DFT results

Crystal  Symmetry  Case  Theory  Remark  Result  expt.
Mg$_2$CaAsSb(11$\bar{2}$0) surface  P3m1  9.0 Å film  DFT-LDA  -  E$_{vac}$ − E$_{VBM}$ 4.6 eV  -
SrPdAgAs2  P4/nmm  -  DFT (PBEsol)  -  min. optical phonon freq. at Γ (imag. as negative) 54.94 cm-1  -
TaS2H  R3m  neutral S vacancy (site 2 of 2), 28-atom cell, from the pure elements  rev-vdW-DF2  -  formation enthalpy 2.9 eV  -
Y$_3$MgN  Pm$\bar{3}$m  -  r²SCAN-L  -  average DOS within approximately ±0.4 eV of the Fermi level 0.847 states/eV per atom  -
Fe$_3$Ti$_2$Sc(101) surface  P4/mmm  11.2 Å film  MACE-MPA-0 (machine-learned potential)  -  surface energy σ 2.4 J/m2  -
CoTiRhSe4  Cm  -  PBEsol+DMFT  -  maximum long-time d-shell magnetic moment in the paramagnetic phase 1.659 μB; highest instantaneous on-site magnetic moment of the d electrons 1.846 μB  -
ordered Ba$_{0.5}$Sr$_{0.5}$Au$_2$(100) surface  Immm  7.1 Å film  r²SCAN+SOC  -  average DOS within approximately ±0.2 eV of the Fermi level 0.285 states/eV per atom  -
YLaMg(100) surface  I4mm  9.4 Å film  HSEsol  -  calculated energy gap 0.0 eV  -
Mo$_{13}$V$_2$  P$\bar{1}$  -  r2SCAN meta-GGA  -  average DOS within approximately ±0.4 eV of the Fermi level 0.530 states/eV per atom  -
Sc$_4$BBi$_2$  I4/mmm  Sn-for-Bi substitution, 1 in 10  DFT (PBEsol)  -  substitutional energy -0.1 eV  -
AgWSr$_2$O$_6$  C2/m  La-for-Sr substitution, 1 in 6  HSEsol  doubtful: the cells may differ in a second way, such as a distortion that only some of them made, so their differences needn't come from the stated change  average DOS within approximately ±0.4 eV of the Fermi level 0.006 states/eV per atom  -
NiTa2O6  P42/mnm  -  r2SCAN meta-GGA  -  cell volume per atom 11 Å³ per atom  volume 11.33 Å³/atom (diffraction)